Simulation summary

AM05 run on Th2S3-type Ti2O3, (001) surface, 8.2 Å thick film (remark: doubtful: it includes the strain energy of another functional's geometry) finished: specific surface energy = 2.0 J/m²
DFT (PBE) run on trigonal SrGa2H2 (space group P-3m1, No. 164) finished: length of lattice vector a = 4.433 Å, cell parameter along the c axis = 4.726 Å, calculated density = 4.731 g cm⁻³, ⟨dNN⟩ = 1.916 Å, shortest nearest-neighbor distance = 1.745 Å [expt.: a = 4.393, c = 4.699 Å]
PBE+D3(BJ) run on trigonal Pt3Se4Te2 (space group P3m1, No. 156), isolated sheet, 1-layer-thick film finished: cleaving energy = 0.8 J/m²
HSE03 run on rhombohedral MnBiSbTe4 (space group R3m, No. 160), isolated sheet, 2L finished: net spin moment = 0.7 μB per atom
DFT (PBEsol) run on orthorhombic AgTlTe (space group Pnma, No. 62), (010) surface, 9.7 Å thick film finished: electron affinity χ = 3.7 eV
r2SCAN+rVV10 run on trigonal Nb2W2Se5Te3 (space group P3m1, No. 156) (remark: doubtful) finished: average DOS within approximately ±0.4 eV of the Fermi level = 0.410 states/eV per atom
SevenNet-l3i5 (machine-learned potential) run on orthorhombic CoPtNi (space group Imm2, No. 44), (100) surface, 5.3 Å thick film finished: specific surface energy = 2.4 J/m²
r2SCAN+D4 run on trigonal In6AsP2Sb3 (space group P31m, No. 157), (10-10) surface, 13.4 Å thick film (remark: doubtful: it includes the strain energy of another functional's geometry) finished: specific surface energy = 0.5 J/m²
WC run on tetragonal RuNiAl2 (space group P4/mmm, No. 123), (110) surface, 10.5 Å thick film finished: calculated electronic band gap = 0.0 eV
DFT (PBEsol) run on hexagonal ZnS, (11-20) surface, 3.8 Å thick film finished: ionization potential = 6.3 eV [expt.: ZnS (phase not stated): ionisation energy 7.5 eV (photothreshold)]
HSE06@PBE run on trigonal Li2BaMgP2O8 (space group P-3, No. 147) finished: calculated widest gap in the density of states around EF = 7.842 eV, calculated HOMO-LUMO gap = 7.842 eV
DFT (PBE) run on orthorhombic Zr3CN2 (space group Immm, No. 71), (001) surface, 19.5 Å thick film finished: average DOS within approximately ±0.2 eV of the Fermi level = 0.299 states/eV per atom
PBE+D3 run on Ag3Cu5O4 (space group P2/m), neutral Ag vacancy (site 2 of 3), 24-atom cell, from the pure elements (remark: doubtful: it includes the strain energy of another functional's geometry) finished: formation energy = 1.2 eV
DFT (PBE) run on monoclinic Mg3CdHg2Zn2Te8 (space group C2, No. 5) finished: directionally averaged hole effective mass (harmonic mean) = 0.210 mₑ, Cd2HgZnTe4–Mg2HgZnTe4 mixing energy (I-4 endmembers as reference) = 0.237 meV/atom
DFT (PBE) run on monoclinic AlIn3P2Sb2 (space group Cm, No. 8) finished: E_f = -0.2 eV/atom
DFT (PBEsol) run on cubic TaOs2Al (space group Fm-3m, No. 225), (110) surface, 4.4 Å thick film finished: workfunction = 4.7 eV
DFT (LDA) run on monoclinic Ti3AlCrN5 (space group Cm, No. 8) finished: average DOS within approximately ±0.4 eV of the Fermi level = 0.403 states/eV per atom, DOS spin polarization near EF = -1.05 %, largest on-site spin moment = 1.577 Bohr magnetons
PBE+D3(BJ) run on monoclinic TaWS2Se2 (space group Cm, No. 8), isolated sheet, 2L finished: cleaving energy = 0.6 J/m²
DFT (PBEsol) run on TaMo (space group Pm-3m) finished: calculated density = 14.07 g cm⁻³, ⟨dNN⟩ = 2.769 Å, average distance between Mo and its 8 nearest neighbours = 2.769 Å, average distance between Ta and its 8 nearest neighbours = 2.769 Å
DFT (PBEsol) run on tetragonal Mn2CoNi (space group P4/mmm, No. 123) finished: elastic stiffness coefficient c12 = 166.7 GPa, elastic stiffness coefficient c13 = 134.2 GPa, elastic stiffness coefficient c33 = 261.7 GPa, elastic stiffness coefficient c44 = 114.9 GPa, largest on-site spin moment = 3.174 Bohr magnetons, ν_VRH = 0.294
DFT (LDA) run on SnSi2 (space group I4/mmm) finished: average DOS within approximately ±0.4 eV of the Fermi level = 0.431 states/eV per atom
PBE+D3(BJ) run on rhombohedral GaS (space group R3m, No. 160), isolated sheet, 2L finished: cleaving energy = 0.3 J/m²
DFT (PBEsol) run on orthorhombic SrCaAsI (space group Pmm2, No. 25) finished: calculated widest gap in the density of states around EF = 0.630 eV, calculated HOMO-LUMO gap = 0.630 eV
DFT (PBEsol) run on monoclinic GeSiN2O (space group Cc, No. 9), (010) surface, 11.3 Å thick film finished: electron affinity χ = 4.2 eV